Ta [Im-3m]
functional: PBE
cell volume per atom: 18.3 Å3/atom
measured: volume 18.01 Å³/atom (diffraction)

monoclinic zinc tungstate
functional: vdW-DF-cx
cell volume per atom: 11.1 Å3/atom
measured: volume 11.03 Å³/atom (diffraction)

Ga3InLi4Se8 [R3m]
functional: PBE
cell volume per atom: 24.9 Å3/atom

Sr5SbP2O12 [P2/m]
functional: SevenNet-0 (machine-learned potential)
cell volume per atom: 12.7 Å3/atom

β-gallium oxide
functional: LDA
cell volume per atom: 10.3 Å3/atom
measured: volume 10.44 Å³/atom (273 K, diffraction)

TiHfSi2 [P21/m]
functional: PET-MAD-S 1.6 (machine-learned potential)
cell volume per atom: 15.9 Å3/atom

hexagonal Gd2O3 [P-3m1]
functional: PBEsol
cell volume per atom: 13.9 Å3/atom
measured: Gd2O3 (Ia-3): volume 15.70 Å³/atom (diffraction)

MoCaSr2O6 [Fm-3m]
functional: PET-OMAD-S (machine-learned potential)
cell volume per atom: 13.9 Å3/atom
measured: MoCaSr2O6 (P21/c): volume 13.79 Å³/atom (diffraction)

ZnHg2Te3 [Cc]
functional: PBEsol
cell volume per atom: 32.1 Å3/atom

SrRuO3 (SRO) [Cmcm]
functional: MACE-MPA-0 (machine-learned potential)
cell volume per atom: 12.5 Å3/atom
measured: SrRuO3 (Pnma): volume 12.08 Å³/atom (diffraction)

Ga7As3PSb3 [P1]
functional: PET-OMAD-S (machine-learned potential)
cell volume per atom: 24.6 Å3/atom

HfSiO4 [I-4m2]
functional: SevenNet-l3i5 (machine-learned potential)
cell volume per atom: 11.5 Å3/atom
measured: HfSiO4 (I41/amd): volume 10.73 Å³/atom (diffraction)

chloromagnesite (magnesium chloride)
functional: PET-OMat-S+D3(BJ) (machine-learned potential)
cell volume per atom: 22.0 Å3/atom
measured: volume 21.88 Å³/atom (diffraction)

PtAu3Bi2Sn2 [P3m1]
functional: PET-MAD-S 1.6 (machine-learned potential)
cell volume per atom: 23.8 Å3/atom

SrMnO3 (strontium manganite) [P63/mmc]
functional: PBEsol
remark: not the ground state
cell volume per atom: 12.2 Å3/atom

Ge7C [P-43m]
functional: GFN1-xTB (tight binding)
cell volume per atom: 21.3 Å3/atom

Ni4Mo [I4/m]
functional: LDA
cell volume per atom: 10.9 Å3/atom
measured: volume 11.66 Å³/atom (diffraction)

MgZnO2 [I41/amd]
functional: rigid-ion Morse (force field)
cell volume per atom: 9.3 Å3/atom

ZrHfCl8 [P2]
functional: r2SCAN+D3(BJ)
remark: doubtful
cell volume per atom: 27.1 Å3/atom

Sn4Ge2HfSiO16 [Fmmm]
functional: r²SCAN
cell volume per atom: 10.9 Å3/atom

SrCdAlSi2 [P3m1]
functional: PET-OMat-S (machine-learned potential)
cell volume per atom: 24.5 Å3/atom

corundum-type In2O3 [R-3c]
functional: PBE
cell volume per atom: 13.2 Å3/atom
measured: volume 12.61 Å³/atom (diffraction)

SnSiGe2 [P31m]
functional: PET-OMat-S (machine-learned potential)
cell volume per atom: 25.9 Å3/atom

ZnGeN2 [P21/c]
functional: PET-OMat-S (machine-learned potential)
cell volume per atom: 12.4 Å3/atom
measured: ZnGeN2 (Pna21): volume 11.40 Å³/atom (diffraction)